| Formula | Space group | Functional | Calculated band gap E_g [eV] | expt. |
|---|---|---|---|---|
| CsF5 | I4/mmm | HSE06 | 2.82 | - |
| NaBi2O2Cl3 | No. 139 | an optimally tuned hybrid with spin-orbit coupling | 4.18 | - |
| K2AgNbO4 | No. 38 | HSE06 | 3.11 | - |
| MgBrCl | P3m1 | HSE06 | 5.86 | - |
| diamminedichlorocadmium (Cd(NH3)2Cl2) | No. 12 | HSE06 | 5.08 | - |
| SnP2S6 | No. 146 | r²SCAN+rVV10 | 1.56 | band gap 2.3 eV (layered rhombohedral R3, single crystal, UV-Vis-NIR transmission) |
| alpha-BaCu2S2 | - | r2SCAN | 1.33 | band gap 2.3 eV (α) |
| Li2CoF4 | No. 12 | r²SCAN+U | 3.92 | - |
| BaSrNH | No. 160 | DD-r²SCANH with spin-orbit coupling | 3.16 | - |
| CaHSeI | No. 31 | r²SCAN+rVV10 | 4.02 | - |
| AgO | Fm-3m | r²SCAN+rVV10 | 0.00 | AgO (P21/c): band gap 1.1 eV (upper end of a quoted experimental range) |
| RbAgHfTe3 | No. 11 | HSE06 | 0.74 | - |
| calcium carbonate (CaCO3) | No. 182 | HSE06 | 6.36 | - |
| NaPd2Tl3 | No. 191 | r2SCAN | 0.00 | - |
| CsCdP | No. 129 | HSE06 | 1.07 | - |
| ScIrSb | No. 216 | r2SCAN | 0.00 | - |